compound, symmetry, system, measured, method, remark, result
LiNbIrAl, F-43m, -, -, optPBE-vdW, -, cell volume per atom 14.7 Å³ per atom
Be2AsN3, "Cmc21, no. 36", -, -, HSE06, -, calculated direct band gap 5.520 eV
Fe5Ga2Al, "I4/mmm, no. 139", FM state, -, PBEsol+SOC, -, density of states within about 0.2 eV of the Fermi energy 1.146 states/eV per atom; highest spin magnetic moment among all atomic sites 2.404 μ_B; max. abs. orbital moment on a single atom 0.048 μ_B
La2InO2, "I4/mmm, no. 139", -, -, PBEsol, "doubtful: the average over energy may be far from the value at the Fermi level itself, and can even change the other way", density of states within about 0.2 eV of the Fermi energy 0.977 states/eV per atom
HfSeH2, "R3m, no. 160", -, -, vdW-DF2, doubtful, electron band mass 0.39 m0
Cs2InCrI6, Fm-3m, -, -, r²SCAN, not the ground state, calculated band gap 0.59 eV
rutile-type SiO2, -, -, "optical gap 8.75 eV (single crystal, 290 K, optical absorption threshold)", HSE06, -, calculated direct band gap 7.780 eV; ΔE relative to C2/m -48.45 meV/atom
Au8Zn3, "C2/m, no. 12", -, -, r²SCAN, doubtful: two programs disagree under PBEsol, length of lattice vector a 9.639 Å; unit-cell parameter c 10.70 Å
ScIrCoGe, "F-43m, no. 216", under an applied pressure of 15 GPa, -, PBEsol+DMFT, -, largest local d moment surviving at long times in the paramagnet 0.705 μ_B; largest instantaneous d-shell magnetic moment 1.484 μ_B; QP mass enhancement 2.222
BaCaTi2O6, "Pmm2, no. 25", +2.4% (100) biaxial strain, -, HSE06, -, calculated direct band gap 4.392 eV
Sn2Si4GeC, Pm, at 3 GPa, -, HSE06, -, calculated band gap 0.00 eV
La2Pt3Ag3, "Amm2, no. 38", +1.2% (001) biaxial strain, -, r²SCAN, -, longest center-to-vertex distance in the Ag coordination polyhedron 3.530 Å; strain along the (001) plane normal -1.605 %
Mo4CuGeC2, "P-6m2, no. 187", at the lattice parameters of Mo4AuGeC2, -, r²SCAN, -, ⟨d_NN⟩ 2.281 Å; mean distance d_avg of the 12 nearest atoms from the Cu site 2.965 Å
Co3Pd5, "P4/mmm, no. 123", +3% (001) biaxial strain, -, HSE06, -, net magnetization 1.01 Bohr magnetons per atom
Pt2Se3, "R-3m, no. 166", -, -, rev-vdW-DF2, -, density of states within about 0.2 eV of the Fermi energy 0.279 states/eV per atom
TaCo4Ge5, P4/mmm, -, -, PET-OMat-S (machine-learned potential), doubtful: the cell is unstable against strain in DFT, elastic tensor component C11 179.1 GPa; elastic tensor component C12 147.8 GPa; elastic tensor component C13 124.6 GPa; elastic tensor component C33 177.6 GPa; elastic tensor component C44 17.85 GPa